Calculated properties

formula & symmetry & system & observed & method & remark & result \\
\hline
InNiSb & F-43m & - & - & PET-OMat-S (machine-learned potential) & - & volume 20.6 Å³/atom \\
ordered In$_{0.75}$Ga$_{0.25}$P$_{0.75}$As$_{0.25}$ & Cm & +2.4% (001) biaxial strain & - & DFT-HSE06 & without LO-TO splitting & top zone-centre optical mode 335 1/cm \\
ZnW$_2$Si$_3$ & P4mm & - & - & mBEEF & - & theoretical E$_{gap}$ 0.00 eV \\
MnScLiNaSe$_4$ & P2/m & - & - & PBEsol+SOC & - & density of states within about 0.4 eV of the Fermi energy 0.240 states/eV per atom; maximum local spin moment 3.829 Bohr magnetons; max. abs. orbital moment on a single atom 0.025 Bohr magnetons \\
NbW & Fd-3m & - & - & HSE12s & - & volume 16.5 Å³/atom \\
ordered Mg$_{0.25}$Cd$_{0.25}$Zn$_{0.5}$Te$_{0.25}$Se$_{0.75}$ & Cm & - & - & PET-MAD-S 1.6+D3(BJ) (machine-learned potential) & - & volume 26.0 Å³/atom \\
wurtzite GaN & P63mc & +3% biaxial strain in the (11-20) plane & unstrained GaN (wurtzite, P63mc): band gap 3.39 eV (298 K) & AM05 & - & theoretical minimum direct band gap 1.479 eV \\
ordered W$_{0.75}$Mo$_{0.25}$Ta$_2$ & Immm & - & - & PET-OMAD-S (machine-learned potential) & - & volume 16.8 Å³/atom \\
GaSbSe$_4$ & P-42c & in the unit cell of GaPSe$_4$ & - & r2SCAN+D3(BJ) & without LO-TO splitting & top zone-centre optical mode 311 1/cm \\
ilmenite-type TiNiO$_3$ & - & under uniaxial strain of -0.5% in the [0001] direction & unstrained TiNiO3 (R-3): highest zone-centre phonon 705 cm⁻¹ (powder, Raman spectroscopy) & SevenNet-l3i5 (machine-learned potential) & not the ground state; without LO-TO splitting & top zone-centre optical mode 661 1/cm \\
MgCdZnTe3 & R3m & - & - & DFT-HSE06 & - & volume 32.7 Å³/atom \\
AlMnSi & I4/mmm & - & - & optB86b-vdW & - & theoretical E$_{gap}$ 0.00 eV \\